First-principles data

PBE0@PBE run on ε-tellurium tetraiodide, +2.25% uniaxial strain along [001] finished: calculated min. direct gap = 3.122 eV
LDA run on Zn₆Mo (Fm3̄m, cubic) finished: average volume per atom = 15 A^3/atom
LAK run on Hg4SrAs2 (R-3m) finished: density of states within about 0.2 eV of the Fermi energy = 0.340 states/eV per atom
PBEsol run on PbNi₂Co (P4/mmm, tetragonal) finished: magnetic moment per atom = 0.3 μB per atom
PET-OMat-S (machine-learned potential) run on AlNi₇Ge₂ (I4/mmm, tetragonal) finished: single-crystal elastic constant C44 = 86.24 GPa, Poisson's ratio (Hill) = 0.349, polycrystalline P-wave velocity = 5.504 km s⁻¹, shear sound speed (polycrystalline) = 2.648 km s⁻¹, θD^el = 381.1 K
HSE06 run on platinum(II) sulfide (PtS) (P4₂/m, tetragonal), +2% biaxial strain in the (100) plane, other dimensions held finished: mean nearest-neighbour distance = 2.340 Å, shortest bond length from Pt to its first coordination sphere = 2.323 Å, distance from platinum to the furthest atom in its first coordination sphere = 2.388 Å
SCAN+rVV10 run on GaAl₃Mn₃YO₁₂ (R3̄, rhombohedral), spins up-up-down finished: largest on-site spin moment = 3.729 μB, relative total energy (ferromagnetic start = 0) = -13.34 meV per Mn atom
r2SCAN+D3(BJ) run on Zr3Pt4As4 (I-42m) finished: average volume per atom = 21 A^3/atom
r2SCAN+D3(BJ) run on C₆H₇NO₃ (P2₁/m, monoclinic) finished: average volume per atom = 9 A^3/atom [experiment: volume = 9.54 Å³/atom (200 K, diffraction)]
r²SCAN run on Hg₃Ru₂Y (P6/mmm, hexagonal) finished: formation enthalpy = 0.2 eV/atom
r²SCAN run on Ba3Sc2HfO9 (P-3m1), -0.5% biaxial strain in the (0001) plane finished: density of states within about 0.4 eV of the Fermi energy = 0.792 states/eV per atom, E(ε) − E(0) = 0.699 meV/atom, direction-averaged in-plane stress σip (positive for tension) = -1.212 GPa
PBEsol run on NaClF (I4/mmm) finished: average volume per atom = 17 A^3/atom
MACE-MPA-0 (machine-learned potential) run on Ba5As3 (P63/mcm), +4.5% biaxial strain in the (0001) plane finished: average volume per atom = 40 A^3/atom
r²SCAN run on HfTiGe2O8 (C2/m) finished: average Ti-site bond length (6 nearest neighbors) = 1.961 Å
PBEsol run on Co7Ni2Cu (P3m1) finished: average volume per atom = 10 A^3/atom
r²SCAN run on PtSnS₂Te₂ (Imm2, orthorhombic) finished: formation enthalpy = -0.3 eV/atom
OFR2 run on NiMoNb₂ (P4/mmm, tetragonal) finished: average volume per atom = 15 A^3/atom
PBEsol run on GaCuBeSe₃ (Cc, monoclinic), +0.5% biaxial strain in the (001) plane finished: electron effective mass m* = 0.12 m_e
LDA run on La₅BaS₈ (I4̄, tetragonal) (remark: doubtful: it includes the strain energy of another functional's geometry) finished: formation enthalpy = -2.3 eV/atom
evGW0@r2SCAN run on Sr₂OTe (P4/nmm, tetragonal), at 8 GPa finished: calculated min. direct gap = 3.009 eV, median energy of optical excitations = 7.465 eV
LDA run on Al₃CuAg₂ (P4/mmm, tetragonal) finished: density of states within about 0.2 eV of the Fermi energy = 0.362 states/eV per atom
MACE-MPA-0 (machine-learned potential) run on Nb₃TaAs₄Se₄ (C2, monoclinic), at 10 GPa finished: average volume per atom = 18 A^3/atom
HSE06+D3 run on C2H6Cl5SeTa (Cmc21), +2% biaxial strain in the (001) plane finished: distance from chlorine to the furthest atom in its first coordination sphere = 2.329 Å
optB88-vdW run on Ga₂ReTi₂ (P4/mbm, tetragonal) (remark: doubtful: it includes the strain energy of another functional's geometry) finished: formation enthalpy = -0.4 eV/atom
r2SCAN+rVV10 run on SnZrSe₂Te₂ (P3̄m1, trigonal) finished: formation enthalpy = -0.8 eV/atom
AM05 run on Sn₂Cu₄Sr (I4/mcm, tetragonal), +2.4% biaxial strain in the (001) plane finished: density of states within about 0.4 eV of the Fermi energy = 0.310 states/eV per atom
r²SCAN run on MnCdSi (P4/nmm, tetragonal), on the lattice of MgMnSi finished: magnetic moment per atom = 0.8 μB per atom
EAM (force field) run on Cu₅AuAg₂ (Immm, orthorhombic) finished: average volume per atom = 14 A^3/atom
HSE06 run on MoW₂O₆ (P3̄1m, trigonal) (remark: doubtful: the average over energy may be far from the value at the Fermi level itself, and can even change the other way) finished: density of states within about 0.2 eV of the Fermi energy = 0.208 states/eV per atom
r²SCAN run on GdSrF₅ (P4/mmm, tetragonal) finished: average volume per atom = 13 A^3/atom
rigid-ion Morse (force field) run on GeSiO4 (I41md), +3% biaxial strain in the (001) plane finished: average volume per atom = 9 A^3/atom
r²SCAN run on La2Ni4InSi3 (P-4m2) finished: unit-cell edge length a = 4.168 Å, lattice parameter c = 9.833 Å, density = 6.919 g/cm^3, mean nearest-neighbour distance = 2.546 Å, shortest bond length from La to its first coordination sphere = 3.135 Å, distance from lanthanum to the furthest atom in its first coordination sphere = 3.479 Å